Compound	System	Theory	Remark	Lattice parameter b [Å]	expt.
Ga-I	at 10 GPa	DFT (PBEsol)	doubtful	7.333	Ga (Cmce): a = 4.511, b = 7.645, c = 4.517 Å (diffraction, on the paper's own axes)